DFT results

[DFT-HSE06] Ge₂SiN₄ (space group Pm), O_N (site 1 of 8), substitution level 1/16: calculated largest Eg near the Fermi energy = 2.705 eV, calculated E_LUMO − E_HOMO = 0.783 eV, cell spin magnetic moment = 0.981 μ_B, maximum spin magnetic moment on a single atom = 0.302 μ_B
[DFT-PBEsol] Y₂Sc₃InN₆ (space group C2/m), neutral V_Sc (site 1 of 2), 24-atom host supercell, chemical potentials taken from the elemental phases (remark: doubtful): defect formation enthalpy ΔHf = 9.61 eV
[PBE+D3(BJ)] (100) ordered Ge₀.₅Si₀.₅O₂ surface (space group Pmn2₁), t_film = 6.9 Å: IP = 6.71 eV
[DFT-PBEsol] AgAl₃, (11-20)-cut slab, thickness: approx. 10 Å: vacuum work function = 4.18 eV
[Stillinger-Weber (force field)] (010) Cd₃Zn₂Se₄Te surface (space group Cm), t_film = 8.6 Å: specific surface energy = 0.78 J/m2
[DFT (LDA)] BN (space group P-6m2): CBM effective mass = 0.85 m₀
[DFT (LDA)] Ni3Sn (space group P63/mmc), (0001) surface, 10.5 Å film: calculated bandgap = 0.00 eV [measured: bulk Ni3Sn (P63/mmc): band gap = 0 eV (a metal, no gap)]
[r²SCAN+rVV10] PbSnS₂ (space group Amm2), 2D sheet, 5-layer: mean NN distance = 2.625 Å, vertical height h between the lowest and highest atoms = 26.34 Å, mean interlayer d-spacing = 5.865 Å
[DFT-PBEsol] (11-20) PbSiGe₂ surface (space group R3m), t_film = 6.3 Å: mean NN distance = 2.529 Å, geometric slab thickness excluding atomic radii = 5.095 Å, shortest interatomic distance = 2.430 Å
[DFT-PBE] beta-MoGe2 (space group I4/mmm), (110) surface, 4.7 Å film: mean NN distance = 2.616 Å, geometric slab thickness excluding atomic radii = 2.650 Å, shortest interatomic distance = 2.616 Å
[rVV10] MnFePBr (space group Pmm2), 2D sheet, 1 monolayer: mean NN distance = 2.346 Å, vertical height h between the lowest and highest atoms = 3.265 Å, a-axis lattice constant = 3.307 Å, unit-cell edge length b = 3.808 Å
[HSE06@PBE] ordered Hf₀.₂₅Zr₀.₇₅O₂ (space group Amm2): calculated largest Eg near the Fermi energy = 6.148 eV, calculated E_LUMO − E_HOMO = 6.148 eV
[r²SCAN+rVV10] 1T-SnSe2 (space group P-3m1), sheet, 2 layers: electron affinity (EA) = 5.35 eV [measured: SnSe2 (P-3m1): electron affinity = 5.18 eV (n-type)]
[DFT-PBE] Ti₂TaNbRu₈Al₄ (space group I4/mmm) (remark: doubtful): mean density of states in a window of roughly ±0.4 eV centred on EF = 0.464 states/eV per atom
[DFT-PBEsol] Ag, (111)-cut slab, thickness: approx. 10 Å: vacuum work function = 4.51 eV
[DFT-PBEsol] Sc₂YGaN₄ (space group Pmmm), neutral V_Ga, 32-site supercell: average outward movement of the atoms coordinating the defect site = 0.134 Å, maximum host-atom displacement = 0.191 Å
[DFT-r2SCAN] SnGe (space group F-43m), neutral Sn vacancy, 32-atom cell, Ge-rich (remark: doubtful: it includes the strain energy of another functional's geometry): defect formation enthalpy ΔHf = 3.65 eV
[DFT-PBEsol] (110) ZnO surface (space group F-43m), t_film = 9.7 Å: mean NN distance = 1.921 Å, geometric slab thickness excluding atomic radii = 8.084 Å, shortest interatomic distance = 1.852 Å
[rVV10] CdCl2-type CoCl₂, 2D sheet, 5-layer: IP = 6.59 eV
[DFT-PBE] monoclinic GaAlO3 (space group C2/m), (110) surface, 5.8 Å film: IP = 7.06 eV
[BLYP] Ag₄SO (space group P-43m): B0 = 48 GPa
[DFT-r2SCAN] (11-20) Pb₅SSe₂Te₂ surface (space group R3m), t_film = 6.6 Å: electron affinity (EA) = 3.90 eV
[DFT-PBE] Ta₃Hf₄TiSi₈ (space group Pmm2) (remark: doubtful: the cell and its end members may not have kept one structure): formation energy referenced to the Pmm2 phases of Ta₃Ti₅Si₈ and Ta₃Hf₅Si₈ = 4.209 meV/atom
[DFT (LDA)] (101) CoNiSi₄ surface (space group P4/mmm), t_film = 9.3 Å: vacuum work function = 5.15 eV